DFT results

When LiNaNbS2 (space group P3m1) is calculated with vdW-DF-cx, the E_f is -1.04 eV per atom.
We ran PBE on PbCd5S2Se4 (space group Cm) (+1.5% uniaxial strain along [010]) and found that its calculated minimum direct energy gap is 1.324 eV.
We ran PBEsol on CdPbSSe (space group P3m1) (under uniaxial strain of -1% in the [11-20] direction) and found that its calculated band-gap energy is 0.42 eV.
We ran PBEsol on alpha-niobium subcarbide (space group Pnma) (under uniaxial strain of +0.8% in the [010] direction) and found that its a-axis length is 10.83 Å, its b-axis length is 3.093 Å, its c lattice constant is 4.932 Å, its density ρ is 7.954 g/cm3, its average nearest-neighbor distance ⟨dNN⟩ is 2.169 Å and its minimum first-shell distance around Nb is 2.169 Å. In experiments on unstrained Nb2C (Mo2C type, hexagonal, P63/mmc), the density is 7.85 g/cm³ (calculated from the lattice).
When C2GeSi (space group P3m1) is calculated with PBEsol, the density ρ is 4.662 g/cm3, the average nearest-neighbor distance ⟨dNN⟩ is 1.909 Å, the a-axis length is 3.155 Å, the c lattice constant is 15.46 Å and the mean Ge-site bond distance (CN = 4) is 1.955 Å.
When 4H-silicon carbide (space group P63mc) (biaxially strained by -3% in the (0001) plane) is calculated with LDA, the calculated minimum direct energy gap is 3.157 eV. Experimentally, unstrained SiC (3C, F-43m) has a smallest direct gap of 6.0 eV (298 K).
When Cs2TiF6 (space group P-3m1) is calculated with PW91, the calculated band-gap energy is 5.06 eV.
We ran CHGNet 0.3.0 (machine-learned potential) on BaMnSb2 (space group I4/mmm) and found that its cell volume per atom is 30.6 Å³/atom. As measured, BaMnSb2 (I4/mmm) has a volume of 31.22 Å³/atom (diffraction).